cubic InPdPtCa (110) surface (space group F$\bar{4}$3m), 7.1 Å thick layer
functional: DFT-HSE06
computed bandgap energy: 0.00 eV

tetragonal RhTaZr$_{2}$ (space group P4/mmm), $\mathrm{Hf_{Ta}}$ defect, 1 of 8 replaced
functional: DFT-r2SCAN
substitutional energy: -0.12 eV

LaPd2Ge (space group Pnma)
functional: r2SCAN+SOC
average DOS within approximately ±0.4 eV of the Fermi level: 0.390 states/eV per atom

ε-FeSi (space group P213), Li substituting for Si, 1 in 16
functional: DFT-r2SCAN
remark: doubtful: the cells may be in different spin or electronic states, so their differences needn't come from the stated change
lattice parameter a: 4.452 Å
average bond length at the dopant site (13 nearest neighbors): 2.549 Å
volume change per atom: 3.349 %

triclinic In$_{7}$Rh$_{4}$Y$_{3}$ (space group P$\bar{1}$)
functional: DFT-r2SCAN
lattice parameter a: 4.420 Å
unit cell dimension b: 8.366 Å
lattice parameter c: 9.109 Å

InCoSb (space group F-43m), neutral In interstitial, 24-atom cell
functional: DFT-r2SCAN
average DOS within approximately ±0.4 eV of the Fermi level: 0.437 states/eV per atom

tetragonal MgLiBN$_{2}$ (100) surface (space group I$\bar{4}$m2), 3.8 Å thick layer
functional: revTPSS
electron affinity: 1.92 eV

Hf3Rh3Ni2B (space group P-62m)
functional: r2SCAN+rVV10
average DOS within approximately ±0.4 eV of the Fermi level: 0.406 states/eV per atom

TiNiSi4 (space group C2/m), neutral Ti-on-Ni antisite, 36-atom cell, from the pure elements
functional: DFT-r2SCAN
formation energy: 2.33 eV

orthorhombic WMg$_{3}$N$_{3}$ (001) surface (space group Cmcm), 8.9 Å thick layer
functional: r2SCAN+D3(BJ)-ATM+SOC
average DOS within approximately ±0.2 eV of the Fermi level: 0.273 states/eV per atom

monoclinic Ni$_{2}$MgCa$_{2}$ (space group C2/m)
functional: rev-vdW-DF2
average DOS within approximately ±0.4 eV of the Fermi level: 0.506 states/eV per atom

tetragonal Ni$_{5}$Ir$_{4}$ (110) surface (space group I4/mmm), 11.0 Å thick layer
functional: r2SCAN+rVV10
surface energy: 3.14 J/m^2

tetragonal CuPd$_{4}$ (110) surface (space group I4/mmm), 7.7 Å thick layer
functional: MEAM (force field)
surface energy: 1.69 J/m^2

monoclinic SrSiAs$_{2}$O$_{8}$ (100) surface (space group C2/m), 3.9 Å thick layer
functional: DFT-HSE06
computed bandgap energy: 1.10 eV

tetragonal Fe$_{4}$Mn (space group I4/mmm)
functional: DFT-PBEsol
net magnetization: 1.87 μB per atom

rhombohedral In$_{4}$CdAs$_{4}$Se (space group R3m)
functional: HSEsol
computed largest energy gap near the Fermi level: 0.289 eV
computed energy separation between the highest filled and lowest empty states: 0.289 eV

trigonal BiFe$_{2}$Ba$_{3}$O$_{9}$ (space group P$\bar{3}$m1), $\mathrm{V_{Fe}}^{0}$ defect, 30-atom supercell
functional: DFT-r2SCAN
average DOS within approximately ±0.4 eV of the Fermi level: 0.286 states/eV per atom
spin polarisation in the vicinity of the Fermi level: 25.93 %
total magnetic moment per cell: 10.03 μB
largest local spin magnetic moment μ$_{spin}$: 3.380 μB

monoclinic ordered Zr$_{0.5}$Ti$_{0.5}$N (010) surface (space group C2/m), 7.8 Å thick layer
functional: DFT-r2SCAN
work function Φ: 3.08 eV

orthorhombic PtLa$_{2}$As (001) surface (space group Cmcm), 8.7 Å thick layer
functional: SevenNet-l3i5 (machine-learned potential)
surface energy: 0.84 J/m^2

triclinic Ag$_{2}$RhSr$_{5}$ (space group P$\bar{1}$), $\mathrm{Pt_{Rh}}$ defect, 1 of 4 replaced
functional: PET-OMAD-S (machine-learned potential)
substitutional energy: -1.43 eV

tetragonal ZnIrMg (110) surface (space group I4mm), 8.9 Å thick layer
functional: DFT-HSE06
remark: doubtful: it includes the strain energy of another functional's geometry
surface energy: 1.66 J/m^2

Ti2Ni2GeSi (space group Pmc21), (010) surface, 14.0 Å film
functional: vdW-DF-cx
work function Φ: 3.66 eV

tetragonal Al$_{4}$NiLa$_{2}$Ge$_{2}$ (space group I4/mmm)
functional: vdW-DF3-opt1
average DOS within approximately ±0.2 eV of the Fermi level: 0.554 states/eV per atom

orthorhombic InZnEu (space group Imm2)
functional: DFT-HSE06
computed bandgap energy: 0.00 eV

CaSnP2O8 (space group C2/m), Si substituting for P, 1 in 6
functional: DFT-PBEsol
total magnetic moment per cell: 1 μB
largest local spin magnetic moment μ$_{spin}$: 0.398 μB

orthorhombic RbCs$_{2}$OCl (space group Cmcm), $\mathrm{F_{O}}$ defect, 1 of 6 replaced
functional: DFT-r2SCAN
remark: doubtful: the moment doesn't fit the electron count, so bands are partly filled on this k-mesh
total magnetic moment per cell: 0.745 μB
largest local spin magnetic moment μ$_{spin}$: 0.008 μB

orthorhombic WSSe (space group Pnma), sheet, 3L
functional: HISS
computed bandgap energy: 1.86 eV
measured: WSSe (P3m1): optical gap 1.89 eV (film, 1 layer, 4 K, reflectance contrast and photoluminescence)

La2CuZn4Ga3 (space group C222), In substituting for Zn (site 3 of 3), 1 in 12
functional: r2SCAN+D3(BJ)-ATM
average DOS within approximately ±0.4 eV of the Fermi level: 0.395 states/eV per atom

monoclinic In$_{2}$Mg$_{4}$LiNaSe$_{8}$ (space group Pm)
functional: DFT-HSE06
median ħω of optical transitions: 6.795 eV

Zr3PdHg4 (space group I4/mmm)
functional: DFT-r2SCAN
volume: 20.6 Å3/atom

tetragonal SnPtBaGe$_{2}$ (space group I4mm), $\mathrm{Pd_{Pt}}$ defect, 1 of 5 replaced
functional: DFT-HSE06
substitutional energy: 0.32 eV

Tl3FrI4 (space group Cmmm), neutral vacant thallium site (Va(Tl)) (site 1 of 2), 32-atom cell, chemical potentials of the pure elements
functional: BEEF-vdW
remark: doubtful: it includes the strain energy of another functional's geometry
formation energy: 2.11 eV